| Crystal | Space group | System | Theory | Remark | top zone-centre optical mode [1/cm] | observed |
|---|---|---|---|---|---|---|
| AlF6K2Na | No. 225 | (111)-plane biaxial strain: -2.25% | DFT (r2SCAN) | without LO-TO splitting | 610 | unstrained AlF6K2Na (Fm-3m): highest zone-centre phonon = 590 cm⁻¹ (infrared band) |
| Al2SeS | R3m | - | PBE+D3(BJ) | without LO-TO splitting | 477 | - |
| AlGaP2 | No. 115 | +0.8% axial strain in the [100] direction | DFT (PBE) | without LO-TO splitting | 423 | - |
| CNbPV | No. 160 | - | PET-OMAD-S (machine-learned potential) | without LO-TO splitting | 659 | - |
| GeSi3 | No. 115 | (001)-plane biaxial strain: -1.5% | DFT (PBEsol) | without LO-TO splitting | 495 | Si0.75Ge0.25 (diamond-type random alloy, Fd-3m): highest zone-centre phonon = 502 cm⁻¹ (film, 300 K, Raman scattering) |
| AlNi | No. 198 | - | DFT (PBE) | without LO-TO splitting | 381 | - |
| BiTeF | P63mc | - | rVV10 | without LO-TO splitting | 202 | - |
| RuSe2 | No. 58 | -2.4% [010] uniaxial strain, lateral dimensions fixed | DFT (PBEsol) | without LO-TO splitting | 308 | - |
| AgLiO | P4/mmm | - | SevenNet-0 (machine-learned potential) | without LO-TO splitting | 532 | - |
| Pb2SSe | No. 166 | - | DFT (PBEsol) | without LO-TO splitting | 189 | - |
| zincblende MgSe | - | - | DFT (PBEsol) | without LO-TO splitting | 271 | - |
| GeSe | - | 2D form, strained +1% along both in-plane axes | DFT (PBEsol) | without LO-TO splitting | 241 | - |
| AlBN2 | No. 156 | at 2 GPa | DFT-LDA | without LO-TO splitting | 1043 | - |
| Ag3Zn3Ga2 | P-6m2 | - | MACE-MPA-0 (machine-learned potential) | without LO-TO splitting | 162 | - |
| BiK2O6Ta | No. 225 | - | DFT (r2SCAN) | without LO-TO splitting | 839 | - |
| FeMo4Se8 | No. 216 | - | MACE-MPA-0 (machine-learned potential) | without LO-TO splitting | 312 | - |